{"formula": "Hf4Sn2SiGeO16", "sg": "P-4m2, no. 115", "case": "[100] axis strained uniaxially by -3%", "xc": "PBE", "remark": "doubtful: the cells may differ in a second way, such as a distortion that only some of them made, so their differences needn't come from the stated change", "calculated E_g (direct) [eV]": 3.260}
{"formula": "GaVS4", "sg": "Cmcm", "case": "+1.6% biaxial strain in the (001) plane", "xc": "HSE06", "calculated E_g (direct) [eV]": 1.443}
{"formula": "Cu2InGaO4", "sg": "P-3m1, no. 164", "case": "+2.4% biaxial strain parallel to (0001), zero out-of-plane strain", "xc": "PBEsol", "calculated E_g (direct) [eV]": 0.805}
{"formula": "GaLu3O6", "sg": "R3, no. 146", "xc": "PBE0", "calculated E_g (direct) [eV]": 6.535}
{"formula": "ordered Mg0.5Zn0.5O", "sg": "P3m1, no. 156", "case": "applied [1-100]–[11-20] shear of +4.5%", "xc": "GW (G0W0 from PBE)", "calculated E_g (direct) [eV]": 3.322, "observed": "Mg0.5Zn0.5O (alloy, P63mc): band gap = 4.5 eV (film)"}
{"formula": "rutile-type zirconium(IV) oxide", "xc": "PBE", "calculated E_g (direct) [eV]": 3.666, "observed": "ZrO2 (monoclinic, P21/c): smallest direct gap = 5.3 eV (electron energy loss spectroscopy)"}
{"formula": "Pb2TlTaO6", "sg": "Fm-3m, no. 225", "xc": "PBE", "calculated E_g (direct) [eV]": 2.087}
{"formula": "WSSe", "sg": "R3m, no. 160", "xc": "GW (G0W0 from PBE)", "calculated E_g (direct) [eV]": 2.268, "observed": "WSSe (alloy, P63/mmc): optical gap = 1.77 eV (1 layer, micro-photoluminescence peak)"}
{"formula": "In4Ga2Se5S", "case": "2D form, ε_biax = -0.75% in plane", "xc": "PBE+D3", "calculated E_g (direct) [eV]": 2.058}
{"formula": "Ta2SbVO10", "sg": "Pm, no. 6", "case": "at 20 gigapascals", "xc": "PBE", "calculated E_g (direct) [eV]": 1.359}
{"formula": "InGaSeTe", "sg": "P-6m2, no. 187", "xc": "HSE06", "calculated E_g (direct) [eV]": 1.039}
{"formula": "orthorhombic-I HfO2", "sg": "Pbca", "xc": "PBE", "calculated E_g (direct) [eV]": 4.084, "observed": "HfO2 (phase not stated): smallest direct gap = 5.9 eV"}
{"formula": "2H-carborundum", "sg": "P6_3mc, no. 186", "case": "[0001] axis strained uniaxially by -0.5%", "xc": "GW (G0W0 from PBE)", "calculated E_g (direct) [eV]": 4.910, "observed": "unstrained SiC (3C, F-43m): smallest direct gap = 6.0 eV (298 K)"}
{"formula": "cubic perovskite lanthanum aluminium oxide", "case": "+2% biaxial strain parallel to (111), zero out-of-plane strain", "xc": "HSE03", "calculated E_g (direct) [eV]": 4.595, "observed": "unstrained LaAlO3 (perovskite, R-3c): band gap = 5.6 eV"}
{"formula": "RbAlPBr", "sg": "Cc", "case": "on the lattice of RbFePBr", "xc": "revPBE", "calculated E_g (direct) [eV]": 1.786}
{"formula": "cuprite red copper oxide", "case": "[001] axis strained uniaxially by -0.75%", "xc": "HSEsol", "calculated E_g (direct) [eV]": 1.886, "observed": "unstrained Cu2O (cuprite, Pn-3m): band gap = 2.0 eV"}